First-principles data

Crystal	Space group	System	observed	Method	Remark	Volume [Å³ per atom]
CoAg	R-3m	+2.25% uniaxial strain along [0001]	-	EAM (force field)	-	14.4
wurtzite ZnSe	P63mc	-	volume = 22.39 Å³/atom (diffraction)	DFT-PBE	-	23.8
InGa₅SbAs₅	P3m1	+1% biaxial strain in the (0001) plane	-	PET-MAD-S 1.6+D3(BJ) (machine-learned potential)	-	24.7
In2TeO	R-3m	-	-	DFT-r2SCAN	-	21.3
CaReSbBi	I4/mmm	-	-	MACE-MPA-0 (machine-learned potential)	-	25.0
La3Al	Pm-3m	-	-	MACE-MPA-0 (machine-learned potential)	-	30.9
AgAl5Te8	F-43m	-	-	RPBE	-	29.8
ordered Mg₀.₂₅Cd₀.₅Zn₀.₂₅Se	P1	-	-	PBE+D3(BJ)	-	27.0
NbW₂MoSe₈	Pmm2	-	-	GFN1-xTB (tight binding)	-	18.7
hcp Al	P63/mmc	-1% biaxial strain in the (0001) plane	unstrained Al (Fm-3m): volume = 16.41 Å³/atom (diffraction)	DFT-PBEsol	-	16.3
Mo₂CuNiAl₈	P4/mmm	-3.6% biaxial strain in the (100) plane	-	DFT-PBEsol	-	16.6
Ag₄VO₄	I-4	+1% biaxial strain in the (100) plane	-	DFT-PBE	-	15.6
LaPt₂Si	R-3m	-	-	PET-OMat-S (machine-learned potential)	-	20.6
CaMn2PAs	I4mm	-	-	DFT-PBEsol	-	15.6
SrTiO₃	P4mm	+1.6% biaxial strain in the (001) plane	unstrained SrTiO3 (Pm-3m): volume = 11.91 Å³/atom (diffraction)	rigid-ion Morse (force field)	-	12.3
Al7Te10	R32	-0.5% biaxial strain in the (10-10) plane	-	DFT-PBEsol	-	31.3
HfSnO4	Cmmm	-	-	DFT-PBE	-	12.7
cubic K2TeCl6	Fm-3m	at 4 GPa	K2TeCl6 (Fm-3m) at ambient pressure: volume = 28.96 Å³/atom (diffraction)	DFT (LDA)	-	23.4
ErZn₅	P6/mmm	-0.5% uniaxial strain along [0001]	unstrained ErZn5 (P6/mmm): volume = 17.54 Å³/atom (diffraction)	DFT-PBE	doubtful: the cells may be in different spin or electronic states, so their differences needn't come from the stated change	17.4
ordered Ba₀.₅Ca₀.₅Sb₂O₆	P-31m	-	-	DFT-PBE	-	15.7
Sn2CGe	R3m	-	-	DFT-PBEsol	-	21.8
hcp Li	P63/mmc	+1% uniaxial strain along [11-20]	unstrained Li (P63/mmc): volume = 21.34 Å³/atom (78 K, diffraction)	PET-MAD-S 1.6 (machine-learned potential)	-	21.2
ω-Nb	P6/mmm	-	Nb (Im-3m): volume = 17.98 Å³/atom (diffraction)	DFT-PBEsol	-	17.8
HgAsSe₂	R-3m	-	-	DFT-r2SCAN	-	23.1
MoP	P-6m2	at 2.5 GPa	MoP (P-6m2) at ambient pressure: volume = 14.35 Å³/atom (diffraction)	PET-OMat-S (machine-learned potential)	-	14.3
AlB2-type ZrB₂	-	+3.6% uniaxial strain along [11-20]	unstrained ZrB2 (P6/mmm): volume = 10.18 Å³/atom (diffraction)	PET-OMat-S (machine-learned potential)	-	10.6
tetragonal Mn₂Sb	P4/nmm	-	volume = 18.17 Å³/atom (diffraction)	MACE-MPA-0 (machine-learned potential)	not the ground state	16.7
CdGa2As2	Cmmm	at 2 GPa	-	r2SCAN+D3(BJ)	-	19.6
CdHg₂Te₃	Imm2	-2% biaxial strain in the (010) plane	-	DFT-PBEsol	-	33.8
CsCl-type MgPd	-	-	volume = 15.19 Å³/atom (diffraction)	PET-OMat-S (machine-learned potential)	-	16.2
ordered Ta₀.₅Nb₀.₅N	Imm2	+0.8% biaxial strain in the (001) plane	-	DFT-PBEsol	-	10.8
FeIr₆Co	P4/mmm	-	-	MACE-MPA-0 (machine-learned potential)	not the ground state	13.9